First-principles data

We ran PBE+D3(BJ) on ordered W0.25Mo0.75S0.5Se1.5 in Cm (-4.5% equibiaxial strain in (100), other strain components zero) (remark: doubtful) and found that its hole effective mass (harmonic mean over directions) is 1.543 m_e.
We ran PBE on a sheet of SnSe (-0.75% biaxial strain in its plane) and found that its E_vac − E_CBM is 3.42 eV.
When Sc3InN4 in Pm-3m is calculated with HSE06, the calculated E_gap is 1.33 eV.
We ran r2SCAN on In2CrF4 in I4/mmm and found that its mass density is 4.847 g/cm3, its average nearest-neighbor distance is 2.235 Å, its length of lattice vector a is 4.041 Å, its c is 15.01 Å and its average of the 6 shortest interatomic distances from the Cr site is 1.995 Å.
We ran LDA on ordered Ga0.5Al1.5BAs3 in Cm (under biaxial strain of -0.5% in the (001) plane) and found that its hole effective mass (harmonic mean over directions) is 0.195 m_e.
When NiTiSb in F-43m (constrained to the NiMnSb lattice) is calculated with r2SCAN, the electronic DOS in a window of about ±0.2 eV centered on the Fermi energy is 0.929 states/eV per atom, the average electron speed at the Fermi level is 2.746 10⁵ m/s and the maximum atom-resolved spin moment is 0.000 μB.
When NbAs (niobium arsenide) in P-6m2 is calculated with PBE, the volume is 17.8 Å^3/atom. When NbAs (I41md) is measured, the volume is 17.39 Å³/atom (diffraction).
We ran SevenNet-0 (machine-learned potential) on Ti3Co3GeSi2 in P-62m (remark: without LO-TO splitting) and found that its top zone-centre optical mode is 361 cm-1.